First-principles data

## BaSiP<sub>2</sub>O<sub>8</sub> in C2/m, no. 12, -3% strain applied along the [010] axis
r2SCAN results
theoretical lowest direct bandgap: 6.200 eV

## Sr<sub>4</sub>SbTe<sub>2</sub>Cl in I4/mmm, no. 139, (100) biaxial strain, ε<sub>∥</sub> = +2.4%, ε<sub>⊥</sub> = 0
HSE06 results
theoretical lowest direct bandgap: 1.924 eV

## HgCd<sub>3</sub>S<sub>2</sub>Se<sub>2</sub> in Pmm2, no. 25, at the lattice parameters of HgMg<sub>3</sub>S<sub>2</sub>Se<sub>2</sub>
GW (G0W0@r2SCAN) results
theoretical lowest direct bandgap: 1.274 eV

## ScAlSb<sub>2</sub>S<sub>6</sub> in R3m, no. 160
DD-r2SCANH results
theoretical lowest direct bandgap: 1.713 eV

## YTlSTe in R3m, no. 160
HSE06 results
theoretical lowest direct bandgap: 3.030 eV
hole conductivity effective mass (directional harmonic mean): 0.329 m₀
VRH shear modulus G: 14.51 GPa
modulus of elasticity (Hill average): 37.12 GPa
elastic stiffness c11: 64.56 GPa
elastic stiffness c12: 20.28 GPa

## Mg<sub>2</sub>CdZn<sub>2</sub>Te<sub>5</sub> in I-4m2, no. 119
PBE0-1/3+SOC results
theoretical lowest direct bandgap: 3.182 eV

## Sr<sub>3</sub>ZnN<sub>2</sub>O in P4/mmm, no. 123
r2SCANh results
theoretical lowest direct bandgap: 1.940 eV

## zinc-blende MgSe in F-43m, at 1.5 GPa
r2SCANh results
theoretical lowest direct bandgap: 4.018 eV
lab value: MgSe (zinc blende, F-43m) at ambient pressure: band gap = 4.05 eV (300 K)

## TiGeO<sub>4</sub> in C2/m, no. 12
WC results
theoretical lowest direct bandgap: 3.183 eV

## GaAl<sub>2</sub>P<sub>3</sub> in P3m1, no. 156, P = 1.5 GPa
HSE06 results
theoretical lowest direct bandgap: 3.136 eV

## Rb<sub>2</sub>SnF<sub>2</sub>Cl<sub>4</sub> in C2/m, no. 12
HSE06 results
theoretical lowest direct bandgap: 4.953 eV

## InB4NP4 in R3m, on the lattice of InB4NAs4
HSE06 results
theoretical lowest direct bandgap: 1.288 eV

## rock-salt InN in Fm-3m, no. 225, +3% strain applied along the [110] axis
HSE06 results
theoretical lowest direct bandgap: 1.564 eV
total energy per atom referenced to zero strain: 9.482 meV per atom
longitudinal stress in uniaxial tension (+) or compression (−): 7.897 GPa
lab value: unstrained InN (P63mc): band gap = 0.7 eV (approximate)

## AlInGaBAs<sub>4</sub> in Pm, no. 6, P = 3 GPa
HSE06 results
theoretical lowest direct bandgap: 1.087 eV

## RbC<sub>2</sub>N<sub>2</sub>Br in C2/m, no. 12, -2.25% (001) biaxial strain
evGW@r2SCAN results
theoretical lowest direct bandgap: 9.379 eV

## Cs<sub>2</sub>AgAuTe<sub>2</sub> in P-6m2, no. 187
HSE06 results
theoretical lowest direct bandgap: 0.151 eV
VRH shear modulus G: 14.63 GPa
modulus of elasticity (Hill average): 36.88 GPa
elastic stiffness c11: 63.72 GPa
elastic stiffness c12: 27.87 GPa
elastic stiffness c13: 9.23 GPa

## ordered Cd<sub>0.2</sub>Zn<sub>0.8</sub>O in R3m, no. 160, +1% (0001) biaxial strain
DD-r2SCANH results
theoretical lowest direct bandgap: 2.244 eV

## CdS in R3m, no. 160
HSE06 results
theoretical lowest direct bandgap: 2.158 eV
lab value: CdS (P63mc): band gap = 2.4 eV (295 K)

## RbTlSe in R3m, no. 160, at the lattice parameters of RbTlS
HSE06 results
theoretical lowest direct bandgap: 2.059 eV

## S in Cmme, no. 67, P = 4 GPa
rev-vdW-DF2 results
theoretical lowest direct bandgap: 0.493 eV

## half-Heusler TiIrSb, +1.2% strain applied along the [110] axis
DD-RSH-CAM results
theoretical lowest direct bandgap: 2.326 eV
lab value: unstrained TiIrSb (F-43m): smallest direct gap = 2.4 eV (powder, diffuse reflectance)

## Pb<sub>4</sub>GeSe<sub>3</sub>Te<sub>2</sub> in R3m, no. 160
HSE06 results
remark: doubtful: the cells may differ in a second way, such as a distortion that only some of them made, so their differences needn't come from the stated change
theoretical lowest direct bandgap: 0.605 eV

## CdIn4P4Se in R3m
HSE06 results
theoretical lowest direct bandgap: 1.215 eV

## Na<sub>2</sub>Mg<sub>2</sub>Si<sub>2</sub>O<sub>7</sub> in P-31m, no. 162
B1WC results
theoretical lowest direct bandgap: 5.694 eV